{"compound": "δ-niobium(III) nitride", "system": "at 1.5 GPa", "method": "r2SCAN meta-GGA", "mean atomic volume [Å³ per atom]": 11.0, "experimental value": "NbN (Fm-3m) at ambient pressure: volume = 10.57 Å³/atom (diffraction)"}
{"compound": "Ti3TaNb4Ru8", "space_group": "P4mm", "system": "at 8 GPa", "method": "DFT (PBE)", "mean atomic volume [Å³ per atom]": 14.9}
{"compound": "hexagonal-diamond Ge", "space_group": "P63/mmc", "system": "-2.4% biaxial strain in the (0001) plane", "method": "Tersoff (force field)", "lowest ω_opt(Γ) (< 0 if imaginary) [cm^-1]": 116.3}
{"compound": "CsMn2P2", "space_group": "I4/mmm", "system": "+0.8% biaxial strain in the (001) plane", "method": "DFT-LDA", "mean atomic volume [Å³ per atom]": 20.0, "experimental value": "unstrained CsMn2P2 (I4/mmm): volume = 23.87 Å³/atom (diffraction)"}
{"compound": "BaMg4Si3", "space_group": "P4/mmm", "method": "DFT (PBEsol)", "mean atomic volume [Å³ per atom]": 22.4, "experimental value": "volume = 22.90 Å³/atom (293 K, diffraction)"}
{"compound": "In2GaSb3", "space_group": "I-4m2", "method": "revPBE+D3", "lowest ω_opt(Γ) (< 0 if imaginary) [cm^-1]": 37.28}
{"compound": "SrZrO3 (strontium zirconium oxide)", "space_group": "Cmcm", "method": "CHGNet 0.3.0 (machine-learned potential)", "mean atomic volume [Å³ per atom]": 14.4, "experimental value": "SrZrO3 (Pnma): volume = 13.79 Å³/atom (diffraction)"}
{"compound": "WSSe", "system": "sheet", "method": "DFT (PBE)", "reciprocal of the direction-averaged inverse hole effective mass [m_e]": 0.460}
{"compound": "D022 titanium trialuminide", "method": "DFT (PBEsol)", "ρ [g/cm3]": 3.427, "mean nearest-neighbour (NN) spacing [Å]": 2.702, "a [Å]": 3.821, "cell length c [Å]": 8.552, "mean distance between the titanium site and the 12 closest atoms [Å]": 2.812, "experimental value": "density = 3.4 g/cm³, a = 3.85, c = 8.6 Å (TiAl3 type (DO22))"}
{"compound": "WMoS2Te2", "space_group": "P-6m2", "system": "at 4 GPa", "method": "r2SCAN+rVV10", "mean atomic volume [Å³ per atom]": 20.1}
{"compound": "W2SiGeO8", "space_group": "Pm", "method": "DFT (PBE)", "mean atomic volume [Å³ per atom]": 10.1}
{"compound": "InF3 (indium trifluoride)", "space_group": "Pm-3m", "system": "-2.4% isotropic strain within the (001) plane", "method": "MACE-MPA-0 (machine-learned potential)", "mean atomic volume [Å³ per atom]": 17.8, "experimental value": "unstrained InF3 (R-3c): volume = 15.19 Å³/atom (diffraction)"}
{"compound": "AgAl", "space_group": "P-6m2", "system": "+2.4% axial strain in the [0001] direction", "method": "DFT (PBEsol)", "average Fermi velocity [10⁵ m/s]": 9.653, "uniaxial stress (tension positive) [GPa]": 2.836}
{"compound": "PtSe2 (platinum(IV) selenide)", "system": "nanosheet", "method": "GFN1-xTB (tight binding)", "conduction-band effective mass [m_e]": 0.44}
{"compound": "ordered GaP0.5As0.5", "space_group": "P-4m2", "system": "+2.25% [110]/[001] shear strain", "method": "GW (G₀W₀@PBEsol)", "computed minimum vertical band gap [eV]": 1.417, "experimental value": "GaP0.5As0.5 (alloy, F-43m): smallest direct gap = 2.04 eV (polycrystal, 1e+17 carriers per cm³, 300 K, electroreflectance)"}
{"compound": "ScCoGe", "space_group": "Pnma", "method": "DFT (PBE)", "formation enthalpy [eV per atom]": -0.72}
{"compound": "In2B2P3As", "space_group": "Pmm2", "method": "DFT (PBEsol)", "mean atomic volume [Å³ per atom]": 18.1}
{"compound": "Ag2TaNbO6", "space_group": "R-3", "method": "MACE-MPA-0 (machine-learned potential)", "mean atomic volume [Å³ per atom]": 12.6}
{"compound": "CuFeC2O6", "space_group": "R-3", "system": "-2.25% isotropic strain within the (0001) plane", "method": "r2SCAN meta-GGA", "magnetic moment [μB per atom]": 0.10}
{"compound": "ScGaSnO5", "space_group": "P2/m", "method": "SevenNet-l3i5 (machine-learned potential)", "bulk modulus [GPa]": 136}
{"compound": "alpha-Al2O3", "space_group": "R-3c", "system": "-2.4% biaxial strain in the (0001) plane", "method": "LAK", "conduction-band effective mass [m_e]": 0.40}
{"compound": "GeSiCSn", "space_group": "P3m1", "system": "-1.6% axial strain in the [11-20] direction", "method": "DFT-LDA", "mean atomic volume [Å³ per atom]": 17.5}
{"compound": "MgZn2O3", "space_group": "P3m1", "method": "DFT-LDA", "computed E_g [eV]": 1.30, "experimental value": "MgZn2O3 (alloy, P63mc): band gap = 3.99 eV (film, optical transmission)"}
{"compound": "LiYO2", "space_group": "I4_1/amd", "system": "using the LiInO2 cell parameters", "method": "DFT (PBEsol)", "conduction-band effective mass [m_e]": 0.77}
{"compound": "Na2TaNbO6", "space_group": "P4/mmm", "system": "-4.5% isotropic strain within the (001) plane", "method": "DFT (PBEsol)", "mean atomic volume [Å³ per atom]": 11.4}
{"compound": "modified-fluorite ruthenium oxide", "method": "r2SCAN meta-GGA", "bulk modulus [GPa]": 312, "experimental value": "bulk modulus = 399 GPa (cubic Pa-3)"}
{"compound": "ScIr2", "space_group": "Fd-3m", "system": "on the lattice of ScNi2", "method": "DFT (PBE)", "DOS near E_F (about ±0.2 eV) [states/eV per atom]": 0.524}
{"compound": "SnSi5C6", "space_group": "P3m1", "method": "DFT (PBE)", "computed E_g [eV]": 0.78}
{"compound": "ordered Mg0.25Zn0.75O", "space_group": "Amm2", "system": "[001] axis strained by +2.25%, remaining dimensions unchanged", "method": "CHGNet 0.3.0 (machine-learned potential)", "energy difference ΔE with respect to the unstrained lattice [meV/atom]": 2.612, "uniaxial stress (tension positive) [GPa]": 2.924}
{"compound": "double perovskite Ba2ScTaO6", "space_group": "Fm-3m", "method": "DFT (PBEsol)", "formation enthalpy [eV per atom]": -3.33}
{"compound": "eulytine (bismuth orthosilicate)", "method": "PET-MAD-S 1.6 (machine-learned potential)", "mean atomic volume [Å³ per atom]": 14.4, "experimental value": "volume = 14.28 Å³/atom (diffraction)"}
{"compound": "ThGa2", "space_group": "P6/mmm", "system": "-0.75% biaxial strain in the (0001) plane", "method": "PET-OMat-S (machine-learned potential)", "remark": "without LO-TO splitting", "highest-frequency Γ mode without LO–TO splitting [cm^-1]": 265}